Calculated properties

smithsonite (ZnCO3) [R-3c], +0.5% biaxial strain in the (0001) plane / HSE06@PBE / calculated Eg^dir: 6.833 eV
MoReSe4, 2D sheet, in-plane uniaxial ε = +0.8%, ⊥ shortest lattice translation / PBE / electron work function: 4.4 eV
fluorite-type Al2Cu [Fm-3m], -2% biaxial strain in the (001) plane / r2SCAN / near-Fermi-level density of states (DOS, window half-width ≈ 0.2 eV): 0.267 states/eV per atom / mean Fermi velocity ⟨vF⟩: 11.61 10⁵ m/s / strain energy: 7.407 meV per atom / average in-plane stress (tensile positive): -4.062 GPa
Ce2CoAgIn [Pmc21, no. 26], +2% biaxial strain in (100), no Poisson relaxation / PBE / average distance from each atom to its closest neighbor: 2.756 Å / shortest bond length from Co to its first coordination sphere: 2.632 Å / d_max from Co to its first coordination shell: 2.885 Å
InSc2GaN4 [I-4m2, no. 119], +1.5% [100]/[001] shear strain / PBE / calculated Eg^dir: 1.644 eV
Co2Al5 [C2/m, no. 12], +2.4% (100) biaxial strain / PET-OMAD-S (machine-learned potential) / V/N: 14 Å³/atom [measured: unstrained Co2Al5 (P63/mmc): volume 13.67 Å³/atom (diffraction)]
LaPbAlTiO6 [P4/nmm, no. 129] / MACE-MPA-0 (machine-learned potential) / polycrystalline transverse sound velocity: 3.737 km s⁻¹ / θD from the mean sound velocity: 542.4 K
Ba122 (BaFe2As2) [I4/mmm, no. 139], P = 20 GPa / PBEsol / near-Fermi-level density of states (DOS, window half-width ≈ 0.2 eV): 0.479 states/eV per atom